{"formula": "TiNiO3", "sg": "R3c", "xc": "DFT (PBEsol)", "remark": "not the ground state", "net magnetic moment μ [μ_B/atom]": 0.40, "experiment": "TiNiO3 (R-3): saturation moment per atom 0.446 μB (in a saturating field, 1.5 K, pulsed-field magnetisation)"}
{"formula": "FePdPt2Ni4", "sg": "P-4m2, No. 115", "case": "pressure: 12 GPa", "xc": "DFT (PBEsol)", "net magnetic moment μ [μ_B/atom]": 0.81}
{"formula": "Sr2Rh2Ru", "sg": "Immm", "xc": "MVS", "net magnetic moment μ [μ_B/atom]": 0.36}
{"formula": "Mn5S6", "sg": "P-31c, No. 163", "xc": "DFT (PBEsol)", "remark": "not the ground state", "net magnetic moment μ [μ_B/atom]": 0.93}
{"formula": "Ca2NiO3Br", "sg": "P4/nmm", "xc": "MN15-L", "net magnetic moment μ [μ_B/atom]": 0.14}
{"formula": "Sr3NbFe2S9", "sg": "P-3m1, No. 164", "xc": "OFR2", "net magnetic moment μ [μ_B/atom]": 0.47}
{"formula": "YCr2AlO6", "sg": "R3", "case": "R3 order with 100% unlike pairs", "xc": "hybrid DFT (HSE06)", "net magnetic moment μ [μ_B/atom]": 0.60}
{"formula": "Ni3In", "sg": "P63/mmc", "case": "spins alternating (0001) planes", "xc": "OFR2", "net magnetic moment μ [μ_B/atom]": 0.00}
{"formula": "Ti2PtAl3", "sg": "P63/mmc, No. 194", "xc": "WC", "remark": "doubtful", "net magnetic moment μ [μ_B/atom]": 0.00}
{"formula": "orthorhombic SrCuO2", "case": "[010] axis strained uniaxially by +2%", "xc": "hybrid DFT (HSE06)", "net magnetic moment μ [μ_B/atom]": 0.25}
{"formula": "ZrFeOs2B2", "sg": "Cmmm, No. 65", "case": "magnetic moments in a 120° spiral", "xc": "hybrid DFT (HSE06)", "net magnetic moment μ [μ_B/atom]": 0.00}
{"formula": "KNaMnH6", "sg": "F-43m, No. 216", "xc": "N12-SX", "net magnetic moment μ [μ_B/atom]": 0.33}
{"formula": "FeAl", "sg": "Pm-3m", "case": "+2% uniaxial strain along [110], other dimensions held", "xc": "MS0", "remark": "doubtful: the cells may be in different spin or electronic states, so their differences needn't come from the stated change", "net magnetic moment μ [μ_B/atom]": 0.38}
{"formula": "RuNi8", "sg": "I4/mmm", "xc": "DFT (PBEsol)", "net magnetic moment μ [μ_B/atom]": 0.61}
{"formula": "Fe2CuAlC", "sg": "P4/mmm, No. 123", "xc": "DFT (r2SCAN)", "net magnetic moment μ [μ_B/atom]": 0.79}
{"formula": "Sc3CoIn2", "sg": "P4/mmm, No. 123", "case": "pressure: 15 GPa", "xc": "DFT-LDA", "remark": "doubtful: the cells may be in different spin or electronic states, so their differences needn't come from the stated change", "net magnetic moment μ [μ_B/atom]": 0.03}
{"formula": "Cr4MoN3", "sg": "P63/mmc, No. 194", "xc": "LAK", "net magnetic moment μ [μ_B/atom]": 0.00}
{"formula": "VZrPt2S8", "sg": "P3m1, No. 156", "xc": "HSE06+D3(BJ)", "net magnetic moment μ [μ_B/atom]": 0.09}
{"formula": "MnRh2Al4", "sg": "R-3m, No. 166", "case": "keeping the MnCo2Al4 lattice", "xc": "DFT-LDA", "net magnetic moment μ [μ_B/atom]": 0.39}
{"formula": "SrVAlS4", "sg": "P4/nbm, No. 125", "xc": "r2SCAN+D3(BJ)-ATM", "net magnetic moment μ [μ_B/atom]": 0.29}
{"formula": "CrPt", "sg": "P4/mmm, No. 123", "case": "[001] axis strained uniaxially by -1%", "xc": "mBEEF", "net magnetic moment μ [μ_B/atom]": 0.00}
{"formula": "Ru2Ag2Co", "sg": "R3m", "case": "spins 120° spiral", "xc": "WC", "net magnetic moment μ [μ_B/atom]": 0.00}
{"formula": "BaPbMnZn2As2O2", "sg": "I4mm, No. 107", "xc": "DFT (r2SCAN)", "net magnetic moment μ [μ_B/atom]": 0.54}
{"formula": "Na2CaMnP2O8", "sg": "P-3m1, No. 164", "xc": "HLE16", "net magnetic moment μ [μ_B/atom]": 0.36}
{"formula": "Cr2Te2ClI", "sg": "Pmm2, No. 25", "case": "keeping the Cr2Se2ClI lattice", "xc": "r2SCAN+rVV10", "net magnetic moment μ [μ_B/atom]": 1.02}
{"formula": "NbCo2Ir", "sg": "Fm-3m, No. 225", "case": "keeping the NbCo2Al lattice", "xc": "WC", "net magnetic moment μ [μ_B/atom]": 0.48}
{"formula": "AgMnAuAsTe4", "sg": "I-4, No. 82", "xc": "AM05", "net magnetic moment μ [μ_B/atom]": 0.50}
{"formula": "Ba6Re2N6O", "sg": "R-3, No. 148", "xc": "DFT (r2SCAN)", "net magnetic moment μ [μ_B/atom]": 0.05}
{"formula": "Cr5Ir", "sg": "P4/mmm, No. 123", "case": "+3% equibiaxial strain in (001)", "xc": "DFT (r2SCAN)", "remark": "doubtful", "net magnetic moment μ [μ_B/atom]": 0.45}
{"formula": "BaLaFeTaO6", "sg": "I-4", "xc": "M06-SX", "net magnetic moment μ [μ_B/atom]": 0.40}
{"formula": "WCrNi6", "sg": "Pmm2, No. 25", "case": "+2% [010] uniaxial strain, lateral dimensions fixed", "xc": "DFT (r2SCAN)", "net magnetic moment μ [μ_B/atom]": 0.00}
{"formula": "Ag3ReF7", "sg": "Cm, No. 8", "xc": "hybrid DFT (HSE06)", "net magnetic moment μ [μ_B/atom]": 0.27}